MACE-MPA-0 (machine-learned potential) predicts that wurtzite CdO (space group P63mc) (-1% uniaxial strain along [1-100]) has a cell volume per atom of 17.0 Å3/atom. Measurements on unstrained CdO (Fm-3m) find a volume of 12.95 Å³/atom (diffraction). PET-OMat-S (machine-learned potential) gives ordered Cd0.5Zn0.5S (space group P-4m2, tetragonal) (+0.8% uniaxial strain along [001]) a cell volume per atom of 23.1 Å3/atom. DFT-PBEsol predicts that Co3Si (space group P63/mmc, hexagonal) (+3% biaxial strain in the (10-10) plane) has a cell volume per atom of 10.5 Å3/atom. LAK gives full-Heusler VRu2Si (remark: not the ground state) a cell volume per atom of 13.2 Å3/atom. DFT-PBEsol predicts that NaMnSb (space group P4/nmm, tetragonal) (-1% uniaxial strain along [100]) has a cell volume per atom of 24.5 Å3/atom. DFT-PBEsol gives ScIn2AlO6 (space group C2/m, monoclinic) a cell volume per atom of 11.0 Å3/atom. DFT-PBEsol predicts that Au2Al (space group Cmc21, orthorhombic) has a cell volume per atom of 16.8 Å3/atom. hybrid DFT (HSE06) predicts that rock-salt PbTe (space group Fm-3m) has a cell volume per atom of 34.6 Å3/atom. As measured, PbTe (Fm-3m) has a volume of 33.36 Å³/atom (120 K, diffraction). hybrid DFT (HSE06) predicts that CsCuSe (space group P21/m) has a cell volume per atom of 37.8 Å3/atom. MACE-MPA-0 (machine-learned potential) predicts that Mg4SiGeO8 (space group F-43m) has a cell volume per atom of 10.1 Å3/atom. DFT (r2SCAN) predicts that VNb2C2 (space group R-3m, rhombohedral) has a cell volume per atom of 12.0 Å3/atom. DFT-PBEsol gives Zr3NbZn2 (space group P4/mmm) a cell volume per atom of 18.5 Å3/atom. DFT-PBEsol predicts that ordered Zr1.5Hf0.5N (space group Amm2, orthorhombic) has a cell volume per atom of 15.6 Å3/atom. MACE-MPA-0 (machine-learned potential) gives SrZnOTe (space group P63mc, hexagonal) (+1.5% biaxial strain in the (10-10) plane) a cell volume per atom of 24.5 Å3/atom. DFT (LDA) gives S (space group P42/mnm, tetragonal) a cell volume per atom of 20.4 Å3/atom. Measurements on S (Fddd) find a volume of 25.32 Å³/atom (diffraction). DFT (LDA) gives Ta2SiC (space group R-3m) a cell volume per atom of 13.5 Å3/atom.